formula  symmetry  functional  remark  result  experiment
GaAlO3  No. 33  r2SCAN meta-GGA  -  lattice contribution to the thermal conductivity along a at room temperature (Boltzmann transport, r2SCAN functional) 4.85 W m-1 K-1; b-axis lattice thermal conductivity at room temperature from the Boltzmann transport equation with r2SCAN 3.95 W m-1 K-1; lattice thermal conductivity κL in the c direction at room temperature from the phonon BTE with the r2SCAN functional 4.08 W m-1 K-1; thermal-conductivity-weighted median phonon mean free path at room temperature from r2SCAN BTE calculations 29.6 nm; mean κ_lat at room temperature with no phonon–isotope scattering (r2SCAN phonon BTE) 4.34 W m-1 K-1; four-phonon (4ph) share of scattering among the phonons responsible for heat transport at room temperature from the Peierls–Boltzmann equation in r2SCAN 10.7 %  -
La3AlTe6  No. 36  r2SCAN+rVV10  -  lattice contribution to the thermal conductivity along a at room temperature (Boltzmann transport, r2SCAN functional) 1.65 W m-1 K-1; b-axis lattice thermal conductivity at room temperature from the Boltzmann transport equation with r2SCAN 1.36 W m-1 K-1; lattice thermal conductivity κL in the c direction at room temperature from the phonon BTE with the r2SCAN functional 1.56 W m-1 K-1; thermal-conductivity-weighted median phonon mean free path at room temperature from r2SCAN BTE calculations 53.9 nm; mean κ_lat at room temperature with no phonon–isotope scattering (r2SCAN phonon BTE) 1.53 W m-1 K-1; four-phonon (4ph) share of scattering among the phonons responsible for heat transport at room temperature from the Peierls–Boltzmann equation in r2SCAN 5.1 %  -
K2Cd3GeP4  No. 8  r2SCAN meta-GGA  without scattering by electrons; metallic, and in good metals electrons carry most of the heat; the lattice part leaves out scattering by electrons, so may be too high  lattice contribution to the thermal conductivity along a at room temperature (Boltzmann transport, r2SCAN functional) 0.51 W m-1 K-1; b-axis lattice thermal conductivity at room temperature from the Boltzmann transport equation with r2SCAN 1.11 W m-1 K-1; lattice thermal conductivity κL in the c direction at room temperature from the phonon BTE with the r2SCAN functional 0.70 W m-1 K-1; mean κ_lat at room temperature with no phonon–isotope scattering (r2SCAN phonon BTE) 0.76 W m-1 K-1; κL along the highest-κ direction at room temperature (r2SCAN, BTE) 1.11 W m-1 K-1  -
CuAlTe2  I-42d  r2SCAN meta-GGA  -  lattice contribution to the thermal conductivity along a at room temperature (Boltzmann transport, r2SCAN functional) 9.91 W m-1 K-1; b-axis lattice thermal conductivity at room temperature from the Boltzmann transport equation with r2SCAN 9.91 W m-1 K-1; lattice thermal conductivity κL in the c direction at room temperature from the phonon BTE with the r2SCAN functional 9.78 W m-1 K-1; thermal-conductivity-weighted median phonon mean free path at room temperature from r2SCAN BTE calculations 151.2 nm; mean κ_lat at room temperature with no phonon–isotope scattering (r2SCAN phonon BTE) 10.10 W m-1 K-1; four-phonon (4ph) share of scattering among the phonons responsible for heat transport at room temperature from the Peierls–Boltzmann equation in r2SCAN 16.0 %  thermal conductivity = 0.032 W/(cm K) (chalcopyrite), thermal conductivity = 5.6 W/(m K) (300 K, less the electrons' part)
Al11O15N  P1  r2SCAN meta-GGA  -  lattice contribution to the thermal conductivity along a at room temperature (Boltzmann transport, r2SCAN functional) 29.30 W m-1 K-1; b-axis lattice thermal conductivity at room temperature from the Boltzmann transport equation with r2SCAN 29.17 W m-1 K-1; lattice thermal conductivity κL in the c direction at room temperature from the phonon BTE with the r2SCAN functional 27.03 W m-1 K-1; thermal-conductivity-weighted median phonon mean free path at room temperature from r2SCAN BTE calculations 138.0 nm; mean κ_lat at room temperature with no phonon–isotope scattering (r2SCAN phonon BTE) 28.49 W m-1 K-1; four-phonon (4ph) share of scattering among the phonons responsible for heat transport at room temperature from the Peierls–Boltzmann equation in r2SCAN 2.2 %  -
KNbO2(SeO4)·H2O  No. 14  r2SCAN meta-GGA  -  lattice contribution to the thermal conductivity along a at room temperature (Boltzmann transport, r2SCAN functional) 1.26 W m-1 K-1; b-axis lattice thermal conductivity at room temperature from the Boltzmann transport equation with r2SCAN 1.30 W m-1 K-1; lattice thermal conductivity κL in the c direction at room temperature from the phonon BTE with the r2SCAN functional 1.29 W m-1 K-1; thermal-conductivity-weighted median phonon mean free path at room temperature from r2SCAN BTE calculations 10.7 nm; mean κ_lat at room temperature with no phonon–isotope scattering (r2SCAN phonon BTE) 1.23 W m-1 K-1; four-phonon (4ph) share of scattering among the phonons responsible for heat transport at room temperature from the Peierls–Boltzmann equation in r2SCAN 25.0 %  -
MgSn2O5  No. 63  r2SCAN meta-GGA  -  lattice contribution to the thermal conductivity along a at room temperature (Boltzmann transport, r2SCAN functional) 11.47 W m-1 K-1; b-axis lattice thermal conductivity at room temperature from the Boltzmann transport equation with r2SCAN 10.28 W m-1 K-1; lattice thermal conductivity κL in the c direction at room temperature from the phonon BTE with the r2SCAN functional 11.81 W m-1 K-1; thermal-conductivity-weighted median phonon mean free path at room temperature from r2SCAN BTE calculations 101.9 nm; mean κ_lat at room temperature with no phonon–isotope scattering (r2SCAN phonon BTE) 11.30 W m-1 K-1; four-phonon (4ph) share of scattering among the phonons responsible for heat transport at room temperature from the Peierls–Boltzmann equation in r2SCAN 9.2 %  -
Ga2GeO4F2  No. 62  r2SCAN meta-GGA  -  lattice contribution to the thermal conductivity along a at room temperature (Boltzmann transport, r2SCAN functional) 12.68 W m-1 K-1; b-axis lattice thermal conductivity at room temperature from the Boltzmann transport equation with r2SCAN 12.04 W m-1 K-1; lattice thermal conductivity κL in the c direction at room temperature from the phonon BTE with the r2SCAN functional 12.19 W m-1 K-1; thermal-conductivity-weighted median phonon mean free path at room temperature from r2SCAN BTE calculations 106.5 nm; mean κ_lat at room temperature with no phonon–isotope scattering (r2SCAN phonon BTE) 12.42 W m-1 K-1; four-phonon (4ph) share of scattering among the phonons responsible for heat transport at room temperature from the Peierls–Boltzmann equation in r2SCAN 3.4 %  -
Ba3Rh(CN)3  No. 176  r2SCAN meta-GGA  -  lattice contribution to the thermal conductivity along a at room temperature (Boltzmann transport, r2SCAN functional) 1.48 W m-1 K-1; b-axis lattice thermal conductivity at room temperature from the Boltzmann transport equation with r2SCAN 1.48 W m-1 K-1; lattice thermal conductivity κL in the c direction at room temperature from the phonon BTE with the r2SCAN functional 2.59 W m-1 K-1; thermal-conductivity-weighted median phonon mean free path at room temperature from r2SCAN BTE calculations 33.1 nm; mean κ_lat at room temperature with no phonon–isotope scattering (r2SCAN phonon BTE) 1.85 W m-1 K-1; four-phonon (4ph) share of scattering among the phonons responsible for heat transport at room temperature from the Peierls–Boltzmann equation in r2SCAN 30.9 %  -
Li3DyP2  No. 164  r2SCAN meta-GGA  -  lattice contribution to the thermal conductivity along a at room temperature (Boltzmann transport, r2SCAN functional) 4.59 W m-1 K-1; b-axis lattice thermal conductivity at room temperature from the Boltzmann transport equation with r2SCAN 4.59 W m-1 K-1; lattice thermal conductivity κL in the c direction at room temperature from the phonon BTE with the r2SCAN functional 3.58 W m-1 K-1; thermal-conductivity-weighted median phonon mean free path at room temperature from r2SCAN BTE calculations 37.5 nm; mean κ_lat at room temperature with no phonon–isotope scattering (r2SCAN phonon BTE) 4.31 W m-1 K-1; four-phonon (4ph) share of scattering among the phonons responsible for heat transport at room temperature from the Peierls–Boltzmann equation in r2SCAN 8.4 %  -
Ba2Mg3H10  No. 12  r2SCAN meta-GGA  -  lattice contribution to the thermal conductivity along a at room temperature (Boltzmann transport, r2SCAN functional) 4.13 W m-1 K-1; b-axis lattice thermal conductivity at room temperature from the Boltzmann transport equation with r2SCAN 5.36 W m-1 K-1; lattice thermal conductivity κL in the c direction at room temperature from the phonon BTE with the r2SCAN functional 2.95 W m-1 K-1; thermal-conductivity-weighted median phonon mean free path at room temperature from r2SCAN BTE calculations 66.1 nm; mean κ_lat at room temperature with no phonon–isotope scattering (r2SCAN phonon BTE) 4.48 W m-1 K-1; four-phonon (4ph) share of scattering among the phonons responsible for heat transport at room temperature from the Peierls–Boltzmann equation in r2SCAN 8.0 %  -
BiInSe3  R3m  r2SCAN+rVV10  -  lattice contribution to the thermal conductivity along a at room temperature (Boltzmann transport, r2SCAN functional) 1.22 W m-1 K-1; b-axis lattice thermal conductivity at room temperature from the Boltzmann transport equation with r2SCAN 1.22 W m-1 K-1; lattice thermal conductivity κL in the c direction at room temperature from the phonon BTE with the r2SCAN functional 0.47 W m-1 K-1; thermal-conductivity-weighted median phonon mean free path at room temperature from r2SCAN BTE calculations 12.6 nm; mean κ_lat at room temperature with no phonon–isotope scattering (r2SCAN phonon BTE) 0.97 W m-1 K-1; four-phonon (4ph) share of scattering among the phonons responsible for heat transport at room temperature from the Peierls–Boltzmann equation in r2SCAN 11.2 %  -
Mg2TeS  No. 122  r2SCAN+rVV10  -  lattice contribution to the thermal conductivity along a at room temperature (Boltzmann transport, r2SCAN functional) 8.57 W m-1 K-1; b-axis lattice thermal conductivity at room temperature from the Boltzmann transport equation with r2SCAN 8.57 W m-1 K-1; lattice thermal conductivity κL in the c direction at room temperature from the phonon BTE with the r2SCAN functional 8.22 W m-1 K-1; thermal-conductivity-weighted median phonon mean free path at room temperature from r2SCAN BTE calculations 139.7 nm; mean κ_lat at room temperature with no phonon–isotope scattering (r2SCAN phonon BTE) 8.78 W m-1 K-1; four-phonon (4ph) share of scattering among the phonons responsible for heat transport at room temperature from the Peierls–Boltzmann equation in r2SCAN 10.1 %  -
Cu2InGaSe4  I-42m  r2SCAN meta-GGA  -  lattice contribution to the thermal conductivity along a at room temperature (Boltzmann transport, r2SCAN functional) 7.16 W m-1 K-1; b-axis lattice thermal conductivity at room temperature from the Boltzmann transport equation with r2SCAN 7.16 W m-1 K-1; lattice thermal conductivity κL in the c direction at room temperature from the phonon BTE with the r2SCAN functional 6.33 W m-1 K-1; thermal-conductivity-weighted median phonon mean free path at room temperature from r2SCAN BTE calculations 208.8 nm; mean κ_lat at room temperature with no phonon–isotope scattering (r2SCAN phonon BTE) 6.93 W m-1 K-1; four-phonon (4ph) share of scattering among the phonons responsible for heat transport at room temperature from the Peierls–Boltzmann equation in r2SCAN 14.9 %  -
CsPO3  No. 14  r2SCAN+rVV10  -  lattice contribution to the thermal conductivity along a at room temperature (Boltzmann transport, r2SCAN functional) 0.96 W m-1 K-1; b-axis lattice thermal conductivity at room temperature from the Boltzmann transport equation with r2SCAN 3.56 W m-1 K-1; lattice thermal conductivity κL in the c direction at room temperature from the phonon BTE with the r2SCAN functional 1.06 W m-1 K-1; thermal-conductivity-weighted median phonon mean free path at room temperature from r2SCAN BTE calculations 6.6 nm; mean κ_lat at room temperature with no phonon–isotope scattering (r2SCAN phonon BTE) 1.92 W m-1 K-1; four-phonon (4ph) share of scattering among the phonons responsible for heat transport at room temperature from the Peierls–Boltzmann equation in r2SCAN 20.1 %  -
ZnGeAsP  I212121  r2SCAN meta-GGA  -  lattice contribution to the thermal conductivity along a at room temperature (Boltzmann transport, r2SCAN functional) 22.28 W m-1 K-1; b-axis lattice thermal conductivity at room temperature from the Boltzmann transport equation with r2SCAN 23.37 W m-1 K-1; lattice thermal conductivity κL in the c direction at room temperature from the phonon BTE with the r2SCAN functional 22.33 W m-1 K-1; thermal-conductivity-weighted median phonon mean free path at room temperature from r2SCAN BTE calculations 297.3 nm; mean κ_lat at room temperature with no phonon–isotope scattering (r2SCAN phonon BTE) 23.60 W m-1 K-1; four-phonon (4ph) share of scattering among the phonons responsible for heat transport at room temperature from the Peierls–Boltzmann equation in r2SCAN 8.0 %  -